{"formula": "rhombohedral Bi2AuTe(11-20) surface", "sg": "R-3m", "case": "t_film = 8.3 Å", "xc": "r²SCAN", "mean distance to the nearest neighbour [Å]": 2.896, "distance between the film's outermost nuclei [Å]": 6.598, "shortest distance between two atoms [Å]": 2.821}
{"formula": "hexagonal Sn2Al3RhLa3", "sg": "P-62m", "xc": "GGA-PBEsol", "bulk modulus [GPa]": 75}
{"formula": "monoclinic ordered Sn0.5Ge0.4Si0.1", "sg": "Cm", "case": "Si(Sn)^0 (site 4 of 5), 30 atoms per supercell", "xc": "r²SCAN+SOC", "density of states within about 0.4 eV of the Fermi level [states/eV per atom]": 0.060}
{"formula": "rhombohedral SnRaF6", "sg": "R-3", "xc": "PET-MAD-S 1.6+D3(BJ) (machine-learned potential)", "remark": "without LO-TO splitting", "highest zone-center phonon frequency [cm⁻¹]": 508}
{"formula": "MgZr3N", "sg": "Pmmm", "case": "neutral Mg-on-Zr antisite (site 2 of 2), 30-atom cell", "xc": "r²SCAN+D3(BJ)-ATM", "density of states within about 0.4 eV of the Fermi level [states/eV per atom]": 0.585}
{"formula": "tetragonal IrNb2Ta", "sg": "P4_2/mmc", "case": "V(Ta)^0, 32 atoms per supercell", "xc": "r²SCAN", "density of states within about 0.4 eV of the Fermi level [states/eV per atom]": 0.666}
{"formula": "rhombohedral Pt3RhCa2", "sg": "R-3m", "case": "Ir(Pt), 1 out of 12", "xc": "r²SCAN", "substitution energy [eV]": 0.7}
{"formula": "Ca6SiGeO2", "sg": "Fm-3m", "xc": "MACE-MPA-0+D3(BJ) (machine-learned potential)", "elastic Debye temperature [K]": 474.7}
{"formula": "trigonal ordered PtS0.8Se0.6Te0.6", "sg": "P3m1", "case": "Se(Pt)^0 (site 1 of 5), 45 atoms per supercell", "xc": "SOGGA", "remark": "doubtful: the average over energy may be far from the value at the Fermi level itself, and can even change the other way", "density of states within about 0.4 eV of the Fermi level [states/eV per atom]": 0.296}
{"formula": "tetragonal SnLa6Mg", "sg": "P4/mmm", "xc": "MS0", "density of states within about 0.4 eV of the Fermi level [states/eV per atom]": 1.232}
{"formula": "inverse Heusler GaCoMn2", "case": "Ru(Co), 1 out of 8", "xc": "GGA-PBEsol", "remark": "doubtful", "density of states within about 0.4 eV of the Fermi level [states/eV per atom]": 0.544, "spin polarisation near the Fermi level [%]": 59.45, "net spin moment of the cell [μB]": 15.23, "largest spin moment on one atom [μB]": 2.651}
{"formula": "Mn2RuC6N6", "sg": "P-31m", "case": "neutral N-on-C antisite, 30-atom cell", "xc": "r²SCAN+rVV10", "net spin moment of the cell [μB]": 1, "largest spin moment on one atom [μB]": 4.416}
{"formula": "ZnCd7SeTe7", "sg": "Pmm2", "xc": "GGA-PBEsol", "remark": "doubtful", "extinction coefficient at 589 nm": 0.513, "extinction coefficient at 193 nm": 2.249}
{"formula": "orthorhombic Sn2AuNi(100) surface", "sg": "Pmmn", "case": "t_film = 5.8 Å", "xc": "r²SCAN", "work function [eV]": 4.4}
{"formula": "tetragonal GaIn2AsSb2(100) surface", "sg": "I-4m2", "case": "t_film = 6.6 Å", "xc": "GGA-PBEsol", "surface energy [J/m²]": 0.5}
{"formula": "GaBNP", "sg": "C2/m", "case": "sheet, 5 layers", "xc": "HSE06+D3", "ionization potential [eV]": 5.9}
{"formula": "monoclinic ordered CoNiGe1.5Si2.5", "sg": "Cm", "xc": "HSE12", "density of states within about 0.4 eV of the Fermi level [states/eV per atom]": 0.149}
{"formula": "monoclinic Sn2ZnSr(010) surface", "sg": "P2_1/m", "case": "t_film = 13.5 Å", "xc": "r²SCAN", "work function [eV]": 3.8}
{"formula": "orthorhombic BiAs3Se3O4", "sg": "Amm2", "xc": "r²SCAN+rVV10", "remark": "doubtful: it includes the strain energy of another functional's geometry", "formation energy [eV per atom]": -0.5}
{"formula": "Sc5Al3N8", "sg": "P4mm", "case": "neutral Sc vacancy (site 3 of 4), 32-atom cell, from the pure elements", "xc": "optB88-vdW", "remark": "doubtful: it includes the strain energy of another functional's geometry", "formation energy [eV]": 9.0}
{"formula": "trigonal VTa2O6", "sg": "P-31m", "xc": "r²SCAN", "formation energy [eV per atom]": -2.9}
{"formula": "Ag2HgI4", "sg": "P-42m", "xc": "GFN1-xTB (tight binding)", "calculated widest gap near the Fermi level [eV]": 3.243, "calculated gap between filled and empty levels [eV]": 3.243, "experimental value": "Ag2HgI4 (I-4): band gap 2.45 eV (nanostructure, diffuse reflectance)"}
{"formula": "PdNb2S6", "sg": "C2/m", "case": "Cl substituting for S (site 1 of 3), 1 in 18", "xc": "r²SCAN+D3(BJ)", "substitution energy [eV]": -0.3}
{"formula": "rhombohedral GaGeSb", "sg": "R-3m", "case": "H(i)^0, vs. pure elements, 24 atoms/cell", "xc": "SOGGA", "remark": "doubtful: it includes the strain energy of another functional's geometry", "formation energy [eV]": 0.9}
{"formula": "trigonal CoIr2Sc3", "sg": "P-3m1", "case": "V(Ir)^0 (site 2 of 3), vs. pure elements, 36 atoms/cell", "xc": "SevenNet-0 (machine-learned potential)", "formation energy [eV]": 2.1}
{"formula": "AlTa3", "case": "(010)-oriented slab, approximately 10 Å thick, indexed in the ordered unit cell, with Si on the outermost Al sites", "xc": "HSE", "calculated band gap [eV]": 0.0}
{"formula": "pyrite cobalt disulfide", "xc": "DFT-LDA", "density of states within about 0.4 eV of the Fermi level [states/eV per atom]": 0.495, "spin polarisation near the Fermi level [%]": 40.92, "largest spin moment on one atom [μB]": 0.897, "experimental value": "ordered moment 0.85 μB (for Co, neutron diffraction)"}
{"formula": "tetragonal Nb4BaO6", "sg": "P4/mmm", "case": "H(O) (6-fold site), 1 out of 24", "xc": "PBEsol+DMFT", "largest lasting moment of a d shell in the paramagnet [μB]": 0.150, "largest instantaneous moment of a d shell [μB]": 1.586}
{"formula": "Pd2GeO6", "sg": "C2/m", "case": "sheet, 2 layers", "xc": "r²SCAN+D3(BJ)-ATM", "cleavage energy [J/m²]": 0.3}
{"formula": "monoclinic YLaNa2Se4", "sg": "P2/m", "case": "La(i)^0, vs. pure elements, 32 atoms/cell", "xc": "HSE", "remark": "doubtful: it includes the strain energy of another functional's geometry", "formation energy [eV]": 0.7}
{"formula": "AgBO2", "sg": "C2/c", "case": "(001) surface, 9.5 Å film", "xc": "HSE", "electron affinity [eV]": 3.8}
{"formula": "tetragonal Al5CuNi4", "sg": "P4/mmm", "xc": "GGA-PBEsol", "lowest optical phonon at the zone centre (negative if imaginary) [cm⁻¹]": 96.71}